Calculated properties

RuRh [No. 12]; PBEsol; calculated energy band gap 0.00 eV
ScTaO$_{4}$ [No. 115]; LDA; m$_{h}$* (harmonic average over directions) 1.178 m0
low-temperature CrI$_{3}$; rVV10; crystal density 5.255 g cm⁻³; average nearest-neighbor distance 2.753 Å; lattice constant a 6.938 Å; lattice parameter c 19.68 Å; average nearest-neighbor distance at the 2-coordinate I site 2.755 Å; vs observed: a = 6.867, c = 19.807 Å (diffraction); CrI3 (phase not stated): density = 5.32 g/cm³ (298 K)
Al$_{2}$B$_{4}$N$_{3}$P$_{3}$ [No. 156]; LDA (remark: doubtful: it includes the strain energy of another functional's geometry); ΔE$_{f}$ -0.06 eV/atom
YScInN$_{3}$ [No. 156], under biaxial strain of +1.6% in the (10$\bar{1}$0) plane; PBE0; calculated direct band gap 3.810 eV
WMoSTe2Se [Pmn21], +3.6% biaxial strain in the (010) plane, other dimensions held; PBE+D3(BJ); m$_{h}$* (harmonic average over directions) 0.906 m0; E$_{strain}$ 31.76 meV atom⁻¹; ⟨σ$_{∥}$⟩ (tension positive) 6.355 GPa
hexagonal Na$_{3}$Bi [No. 194]; r2SCAN; V/N 30.6 A^3/atom
KLaSn$_{2}$O$_{6}$ [No. 123], strained +6.75% in shear between [110] and [001]; HSE06@PBE; calculated direct band gap 3.674 eV
MgZnO2 [Pmn21], +3% uniaxial strain along [010], other dimensions held; rigid-ion Morse (force field); E$_{strain}$ 4.511 meV atom⁻¹; uniaxial stress σ (positive in tension) 3.937 GPa
Zr2TiMoSi8 [P2]; PBE; mean density of states in a window of roughly ±0.4 eV centred on E$_{F}$ 0.291 states/eV per atom
GeSi$_{5}$ [No. 119]; Tersoff (force field) (remark: without LO-TO splitting); highest optical phonon frequency at Γ 525 cm-1
Mg2ZnO3 [P-3m1], +1% biaxial strain in the (0001) plane; PBEsol; lattice constant a 3.512 Å; lattice parameter c 12.67 Å; crystal density 3.976 g cm⁻³; average nearest-neighbor distance 2.028 Å; shortest center-to-vertex distance in the O coordination polyhedron 2.028 Å; longest O–neighbour distance in the first coordination sphere 2.151 Å
SnSiO4 [C2], +3% uniaxial strain along [001]; PBEsol; E$_{strain}$ 0.966 meV atom⁻¹; uniaxial stress σ (positive in tension) 0.801 GPa
Ag$_{4}$BN$_{2}$Cl [No. 123]; PBEsol; ΔE$_{f}$ 0.22 eV/atom
LiCdH2 [P4/mmm], at 2.5 GPa; r2SCAN+D3(BJ); V/N 10.9 A^3/atom
V3Cr6Co3C2 [Imm2]; PBE; V/N 10.9 A^3/atom